Calculated properties

compound; space group; case; theory; remark; result; experiment
triclinic bismuth niobate; -; Bi-site Cu (7-fold site), 1 out of 4; r2SCAN+rVV10; -; substitutional energy 3.06 eV; -
(11-20)-oriented RhCu3Al6 surface; P3m1, #156; film 4.1 angstroms in thickness; r2SCAN+D3(BJ); -; near-Fermi-level density of states (DOS, window half-width ≈ 0.2 eV) 0.464 states/eV per atom; -
Ag2ZnSiO4; Pc; Ni substituting for Si, 1 in 4; HSE06; -; substitutional energy 8.19 eV; -
La2Ag2Al3; C2/m, #12; Al-site Ga (5-fold site), 1 out of 12; PBEsol; -; substitutional energy -0.25 eV; -
Sn2S3 (tin sesquisulfide); -; neutral antisite Sn on the S sublattice (3-fold site) in a sheet, supercell of 30 atoms; r2SCAN; doubtful; ionization energy 5.43 eV; -
Cs3KAg2Sb2; Pm, #6; Ag-site Pb, 1 out of 8; HSE06; -; theoretical E_gap (HOMO-LUMO) 0.000 eV; -
Ca2YGa6; -; (10-10) film, about 13 Å thick ({11-20} on the underlying hexagonal axes); TASK; -; near-Fermi-level density of states (DOS, window half-width ≈ 0.2 eV) 0.389 states/eV per atom; -
Ni2Zr3Ge4; C2/m; neutral Zr vacancy (8-fold site), 27-atom cell; HSE06; -; near-Fermi-level density of states (DOS, window half-width ≈ 0.4 eV) 0.367 states/eV per atom; -
M-type GdTaO4; C2/c; Ir substituting for Ta, 1 in 4; r2SCAN-L; doubtful: it includes the strain energy of another functional's geometry; substitutional energy 9.41 eV; -
chalcopyrite CuBS2; -; Cu-site Mn, 1 out of 8; HSE06; -; "theoretical largest energy gap near the Fermi level 1.514 eV; theoretical E_gap (HOMO-LUMO) 0.607 eV; net magnetic moment of the simulation cell (spin only) 4 Bohr magnetons; largest atomic spin magnetic moment 3.596 Bohr magnetons"; undoped CuBS2 (I-42d): band gap 3.61 eV (powder, UV-Vis diffuse reflectance)
(1 0 0)-oriented SrRhCoSi2 surface; I-4m2, #119; film 4.0 angstroms in thickness; BLYP; doubtful: it includes the strain energy of another functional's geometry; surface energy γ 1.16 J m-2; -
Ti3IrO; I4/mcm; neutral H interstitial, 30-atom cell; PBEsol; -; near-Fermi-level density of states (DOS, window half-width ≈ 0.4 eV) 0.806 states/eV per atom; -
(0 1 0)-oriented Sr2CoReO6 surface; P21/c, #14; film 5.5 angstroms in thickness; PBEsol; "not the ground state; doubtful"; surface energy γ 0.91 J m-2; -
VPtSSe3; Cm, #8; ultrathin sheet, 2L; HSE12s; -; total magnetic moment per atom 0.17 μB/atom; -
stannite CZGS; -; Cu-site Si, 1 out of 10; optB88-vdW; doubtful: it includes the strain energy of another functional's geometry; substitutional energy 1.73 eV; -
Ba2ZrTiO6; Fm-3m, #225; Ti-site vanadium, 1 out of 4; PBEsol; -; substitutional energy 2.46 eV; -